{"formula": "Pb₂Pd", "sg": "I4/mcm, #140", "xc": "r2SCAN+rVV10", "volume [A^3/atom]": 23.1, "experiment": "volume 22.95 Å³/atom (diffraction)"}
{"formula": "NbCuS₂", "sg": "P6₃mc, #186", "xc": "r2SCAN", "volume [A^3/atom]": 16.4}